## HfCu3Se3S [R3m]
DFT-HSE06 results
remark: doubtful: this method may have relaxed the cell to another structure than the given one
formation energy: -0.65 eV per atom

## CsLiZrF6 [P312]
DFT-PBEsol results
bulk modulus: 23 GPa

## Ba2InO4 [I4/mmm]
DFT-PBEsol results
remark: doubtful
resistivity from phonons at 300 K (in the basal plane): 92.52 μΩ cm
resistivity from phonons at 300 K (along c): 172.2 μΩ cm
electron-phonon coupling constant λ: 0.309
electrons' mean free path at 300 K: 2.491 nm

## TaPd2Ni [P4/mmm], -2.4% biaxial strain in the (001) plane
WC results
magnetic moment: 0.00 μB per atom

## BaSr2NiO4 [C2/c], at 7.5 GPa
DFT-r2SCAN results
lowest optical phonon at the zone centre (negative if imaginary): -194.8 cm⁻¹

## 3R-WSe2, +1% biaxial strain in the (0001) plane, other dimensions held
optB88-vdW results
calculated smallest direct gap: 1.397 eV
expt.: unstrained WSe2 (P63/mmc): smallest direct gap = 1.69 eV (0 K, reflectance of the A exciton)

## Mg2PbGeP2As2 [C2]
MS2 results
hole mass (harmonic mean over directions): 0.232 m_e

## Rb2Au2HfS4 [C222]
DFT-r2SCAN results
electron effective mass: 0.32 electron masses

## chalcopyrite CuAlSe2, +1.5% uniaxial strain along [110]
DFT-HSE06 results
calculated band gap: 2.24 eV
expt.: unstrained CuAlSe2 (chalcopyrite, I-42d): band gap = 2.67 eV (298 K)

## ordered Sr0.75Ca0.25O [P-43m]
r2SCAN+D4 results
hole mass (harmonic mean over directions): 2.451 m_e
highest zone-centre vibration of the computed cell: 437.4 cm⁻¹
energy of mixing from CaO and SrO in the F-43m structure: 9.690 meV/atom

## Ti2PdAl3 [R-3m]
DFT-PBEsol results
volume: 15.5 Å³ per atom

## ScInGaAl [Pmmm]
DFT-PBEsol results
volume: 18.5 Å³ per atom

## cinnabar (HgS) [P3221], +1% biaxial strain in the (0001) plane
DD-r2SCANH results
calculated smallest direct gap: 2.480 eV
expt.: unstrained HgS (red HgS, P3121): band gap = 2.1 eV

## SrSnS2 [R-3m]
vdW-DF2 results
hole mass (harmonic mean over directions): 0.393 m_e

## TlCdRhF6 [P312]
DFT-r2SCAN results
volume: 18.0 Å³ per atom

## V8NiPd [Cmmm]
DFT-r2SCAN results
density of states within about 0.4 eV of the Fermi level: 1.239 states/eV per atom
highest zone-centre vibration of the computed cell: 312.6 cm⁻¹